Computed values

Crystal, Symmetry, Case, Method, Remark, V/N [A^3/atom], experiment
TiNaRbO₃, Cmcm, -, PBEsol, -, 14.8, -
Bi₄O₇, P1̄, (100) in-plane biaxial strain of +1.5%, PBEsol, -, 15.7, unstrained Bi4O7 (P-1): volume 15.47 Å³/atom (diffraction)
TiCs₂Br₅I, I4mm, (110) in-plane biaxial strain of +1%, r2SCAN, -, 37.3, -
AlCu₇, P6̄m2, -, r2SCAN, -, 11.8, -
Sn₂Pd, Fm3̄m, +1.5% axial strain in the [001] direction, r2SCAN, -, 22.7, unstrained Sn2Pd (I41/acd): volume 21.37 Å³/atom (diffraction)
WTaSe₃S, Pm, (001) in-plane biaxial strain of -0.75%, HSE06+D3(BJ), -, 18.7, -
ZnAl2SnAs4, I-42m, -, vdW-DF3-opt1, -, 23.8, -
Au₂MgSc, P4/mmm, -, LDA, -, 17.6, -
Au₂TeS, Cmc2₁, -, OFR2, doubtful: it relaxed to a cell whose proportions differ from the given one's by over 8%, 24.4, -
Ge₃Si, Pmma, (010) in-plane biaxial strain of -3%, Tersoff (force field), -, 20.9, -
PdNa₂F₆, P3̄m1, -, PBEsol, -, 12.5, -
NbCu₃SeTe₃, R3m, -, r2SCAN, -, 25.6, -
BiLa₃Se₃, C2/m, -, HSE06, -, 36.7, -
Sn2PbSi5, Cm, -, MACE-MPA-0 (machine-learned potential), -, 26.0, -
LuKSe₂, P3̄m1, (101̄0) in-plane biaxial strain of +2%, PET-MAD-S 1.6 (machine-learned potential), -, 29.0, -
AlIn₂Sc₂N₅, R3m, at 2 GPa, PBEsol, -, 11.1, -